Simulation summary

| Compound | Symmetry | Functional | Remark | Result | experiment |
|---|---|---|---|---|---|
| spinel MnFe2O4 | - | AM05 | - | site-resolved spin magnetic moment of Mn 2.83 μB; site-resolved spin magnetic moment of Fe 3.51 μB | ordered moment 4.6 μB (spinel, for Mn, 4.2 K, tetrahedral A-site average, about 81% Mn, rest Fe, neutron diffraction), ordered moment 4.6 μB (spinel, for Fe, 4.2 K, octahedral B-site average, about 90% Fe, rest Mn, neutron diffraction) |
| cubic MnV2O4 | - | SCAN | - | site-resolved spin magnetic moment of Mn 3.88 μB; site-resolved spin magnetic moment of V 1.53 μB | ordered moment 4.2 μB (for Mn, roughly, at 5 K, by neutron diffraction, on a powder), ordered moment 1.3 μB (for V, roughly, at 5 K, by neutron diffraction, on a powder) |
| hexagonal Mn5Si3 | - | PBE+D3 | - | site-resolved spin magnetic moment of Mn 2.34 μB | ordered moment 2.3 μB (for Mn, the largest of the sites' moments) |
| MnSO4 | Cmcm | BLYP | - | site-resolved spin magnetic moment of Mn 4.12 μB | ordered moment 4.8 μB (for Mn, at 4.2 K, by neutron diffraction, on a polycrystal) |
| alpha-MnS | Fm-3m | revPBE | - | site-resolved spin magnetic moment of Mn 4.17 μB | ordered moment 5 μB (α, for Mn, low temperature, neutron diffraction) |
| Mn2ZnAs2 | P-3m1 | DFT-PBE | - | site-resolved spin magnetic moment of Mn 3.30 μB | - |
| BiMnO3 | C2/c | BLYP | - | site-resolved spin magnetic moment of Mn 3.14 μB | BiMnO3 (monoclinic perovskite, C2): ordered moment 3.2 μB (for Mn, 20 K, neutron powder diffraction) |
| MnGeP2 chalcopyrite | - | PBE+U | - | site-resolved spin magnetic moment of Mn 4.26 μB | - |
| Heusler Mn2VGa | - | rVV10 | - | site-resolved spin magnetic moment of Mn 1.33 μB; site-resolved spin magnetic moment of V 0.68 μB | ordered moment -1.28 μB (for Mn, 295 K, neutron diffraction at room temperature), ordered moment 0.7 μB (for V, with roughly 8% anti-site disorder, at 6 K, by neutron diffraction) |
| alpha-MnAs | - | PBE+U | - | site-resolved spin magnetic moment of Mn 4.25 μB; site-resolved spin magnetic moment of As 0.31 μB | ordered moment 3.4 μB (NiAs type, for Mn), ordered moment 0.23 μB (NiAs type, for As, induced, antiparallel to Mn moment, neutron diffraction) |
| Be3Mn4Si3O12S | P-43n | r²SCAN+D4 | - | site-resolved spin magnetic moment of Mn 4.03 μB | - |
| Ru2MnGe | Fm-3m | r²SCAN+D4 | - | site-resolved spin magnetic moment of Mn 3.36 μB | ordered moment 3.8 μB (for Mn, neutron diffraction) |
| L21 Cu2MnAl | - | PBE0 | - | site-resolved spin magnetic moment of Mn 4.14 μB | ordered moment 4 μB (Heusler, for Mn) |
| Mn3Ta2O8 | I41/a | rVV10 | - | site-resolved spin magnetic moment of Mn 4.06 μB | - |
| Cs2KMnF6 | Fm-3m | DFT-HSE06 | - | site-resolved spin magnetic moment of Mn 3.30 μB | - |
| ZnMn2O4 | I41/amd | r²SCANh | - | site-resolved spin magnetic moment of Mn 3.29 μB | - |
| BaMnO3 | P63mc | B3LYP | - | site-resolved spin magnetic moment of Mn 2.51 μB | BaMnO3 (P63/mmc): ordered moment 1.31 μB (for Mn, 1.7 K, neutron powder diffraction) |
| MnPS3 | C2/m | optB88-vdW | - | site-resolved spin magnetic moment of Mn 4.16 μB | ordered moment 4.43 μB (for Mn, by neutron diffraction) |
| FeB-type MnB | Pnma | vdW-DF-cx | - | site-resolved spin magnetic moment of Mn 1.77 μB | - |
| Cu2MnIn | Fm-3m | LAK | - | site-resolved spin magnetic moment of Mn 4.13 μB | - |
| MnB4 | P21/c | revPBE+D3 | - | site-resolved spin magnetic moment of Mn 0.00 μB | - |
| B20 MnSi | P213 | vdW-DF2 | - | site-resolved spin magnetic moment of Mn 1.01 μB | ordered moment 0.4 μB (cubic B20, for Mn, helimagnetic ordered state) |
| Na2MnGe2Se6 | I4/mcm | r²SCAN+rVV10 | - | site-resolved spin magnetic moment of Mn 4.29 μB | - |
| cubic perovskite KMnF3 | Pm-3m | BLYP | - | site-resolved spin magnetic moment of Mn 4.16 μB | ordered moment 5 μB (perovskite, for Mn) |
| thiospinel MnCr2S4 | - | PBE0 | - | site-resolved spin magnetic moment of Mn 4.30 μB; site-resolved spin magnetic moment of Cr 2.92 μB | ordered moment 4.7 μB (powder, for Mn, 4.2 K, neutron diffraction), ordered moment 3 μB (powder, for Cr, 4.2 K, neutron diffraction) |
| CaMn2O4 | Pbcm | PBE+D3 | - | site-resolved spin magnetic moment of Mn 3.01 μB | ordered moment 3.6 μB (orthorhombic, for Mn, 4.2 K) |
| MnGa4 | Im-3m | vdW-DF2 | - | site-resolved spin magnetic moment of Mn 1.39 μB | ordered moment 0.8 μB (cubic PtHg4 type, for Mn, 1.5 K, neutron powder diffraction) |
| columbite MnNb2O6 | - | DFT-PBEsol | - | site-resolved spin magnetic moment of Mn 3.87 μB | - |
| blythite (Mn5Si3O12) | - | BEEF-vdW | - | site-resolved spin magnetic moment of Mn 4.36 μB | - |
| ilmenite-type MnTiO3 | - | HSEsol | - | site-resolved spin magnetic moment of Mn 4.13 μB | ordered moment 4.55 μB (powder, for Mn, 4.2 K, neutron diffraction) |
| mullite-type BiMn2O5 | - | r²SCAN0 | - | site-resolved spin magnetic moment of Mn 3.32 μB | - |
| olivine LiMnPO4 | - | r²SCAN+D3 | D3 may have made this false | site-resolved spin magnetic moment of Mn 4.19 μB | ordered moment 4.29 μB (olivine, for Mn) |